Computed values

VS<sub>3</sub> in C2/m, No. 12 | r²SCAN | density 3.08 g/cc | E<sub>coh</sub> 4.03 eV atom⁻¹ | density of states at the Fermi energy 0.44 per eV per atom
KCuSe in P63/mmc | r²SCAN | static dielectric constant used in the polaron calculation 9.5
Li<sub>2</sub>PdPt in I4/mmm, No. 139 | r²SCAN+rVV10, from the Fermi surface | average unscreened plasma frequency 6.75 eV
Y<sub>4</sub>SiAs<sub>3</sub> in Pm-3m, No. 221 | r²SCAN | net magnetization 0.00 μB per atom
NaLiBe2F6 in C2/c | r²SCAN+rVV10 | density 2.80 g/cc | decomposition energy ΔE<sub>d</sub> (compound minus competing phases) -14 meV/atom | E<sub>coh</sub> 4.98 eV atom⁻¹
SbOBr in C2/m, No. 12 | r²SCAN+D4 | E<sub>f</sub> -1.11 eV atom⁻¹
Y<sub>3</sub>Mg<sub>2</sub>Al in P-3m1, No. 164 | GGA-PBEsol | average volume per atom 25.0 Å3/atom
ScHfReC3 in P-6m2 | r²SCAN | net magnetization 0.00 μB per atom
BaSrAu<sub>2</sub>Si<sub>2</sub> in P-6m2, No. 187 | r²SCAN | average volume per atom 25.8 Å3/atom
AsO in P2<sub>1</sub>/c, No. 14 | r²SCAN | theoretical lowest direct bandgap 1.56 eV
LuPdZn in Pnma, No. 62 | r²SCAN+rVV10, from the optical spectrum | free-carrier plasma frequency ω<sub>p</sub> 4.43 eV
Lu<sub>4</sub>RuOs in Cmmm, No. 65 | r²SCAN | net magnetization 0.00 μB per atom
KCu<sub>2</sub>TaS<sub>4</sub> in P2, No. 3 | r²SCAN+rVV10 | net magnetization 0.00 μB per atom
GaAlO<sub>3</sub> in R-3, No. 148 | DD-r²SCANH with spin-orbit coupling | smallest vertical gap relative to the band gap E<sub>g</sub>, both from DD-r2SCANH 0.12 eV
Na2FeGaTe4 in I-42m | r²SCAN+rVV10 | density 5.05 g/cc | E<sub>coh</sub> 3.07 eV atom⁻¹
CaF<sub>2</sub> in Fm-3m, No. 225 | HSE06 | theoretical band gap 9.45 eV [experiment: band gap 12.1 eV (bulk)]
CsV3O6(TeO3)2 in P63 | r²SCAN, for one domain at 0 K | magnitude of the longitudinal piezoelectric coefficient d<sub>33</sub> along c 0.2 pC/N
LiTaOF<sub>4</sub> in I-4, No. 82 | r²SCAN | E<sub>f</sub> -3.38 eV atom⁻¹
CdBrF in P4/nmm, No. 129 | r²SCAN+rVV10 | frequency of the lowest Γ-point optical mode 56 cm^-1 | ω<sub>max</sub>(Γ) with LO–TO splitting 410 cm^-1 | smallest principal static dielectric constant 6.17
PdSb<sub>3</sub>As<sub>3</sub>P in Pm-3m, No. 221 | LDA | average volume per atom 20.9 Å3/atom
zinc-blende CdTe in F-43m, No. 216 | r²SCAN+rVV10 | static k value 10.5 [experiment: static permittivity 10.2 (zincblende, 300 K)]
BaAl<sub>3</sub>Si in I4mm, No. 107 | phonons alone in r²SCAN, at 300 K | r2SCAN electron mean free path at 300 K 8.4 nm
CuGaGe<sub>2</sub>P<sub>4</sub> in P-42c, No. 112 | r²SCAN | density 4.32 g/cc | decomposition energy ΔE<sub>d</sub> (compound minus competing phases) 13 meV/atom | E<sub>coh</sub> 3.74 eV atom⁻¹
B2 ScRh in Pm-3m | r²SCAN | phonon-limited resistivity at 300 K along the most conductive direction (r2SCAN) 3.64 μΩ·cm | resistivity ratio of the least conductive to the most conductive direction at the r2SCAN level 1 | electrical resistivity due to phonon scattering at 77 K, calculated with Ziman's formula and the r2SCAN functional 0.52 μΩ·cm | r2SCAN phonon-limited TCR at 300 K 0.37 % per K | Drude mean free time of electrons at 300 K from the r2SCAN functional 65.6 fs | plasma energy ħω_p (r2SCAN) 4.53 eV
RbAuZn<sub>2</sub> in R-3m, No. 166 | LDA | net magnetization 0.00 μB per atom
Pd5AgP in P4/mmm | r²SCAN | solar-weighted absorptance of a planar surface 38 % | plasmonic quality factor −ε<sub>1</sub>/ε<sub>2</sub> at 633 nm 0.28 | reflectivity R(λ = 633 nm) 57 % | T<sub>vis</sub> (daylight, 10 nm thick film) 27 % | absolute reflectance anisotropy between polarizations at 633 nm 10 points | imaginary part of the interband dielectric function averaged over 800–2500 nm 34.9
NbSiAs in P4/nmm, No. 129 | r²SCAN+rVV10 | average volume per atom 16.1 Å3/atom [experiment: volume 16.04 Å³/atom (diffraction)]
Cs2KLaF6 in Fm-3m | r²SCAN, of the electrons alone, at long wavelengths | n 1.459 | birefringence Δn 0.000
Al<sub>4</sub>CO<sub>4</sub> in Cmc2<sub>1</sub>, No. 36 | r²SCAN | conduction-band effective mass 0.40 mₑ
Cs3LiAg2Te3 in Pmmn | r²SCAN+rVV10 (remark: without LO-TO splitting) | highest Γ-point phonon frequency 279 cm^-1
NaTl3Th2Te6 in C2/m | r²SCAN+rVV10 (remark: without LO-TO splitting) | highest Γ-point phonon frequency 146 cm^-1
NaGe in C2/c, No. 15 | HSE06 | theoretical band gap 1.14 eV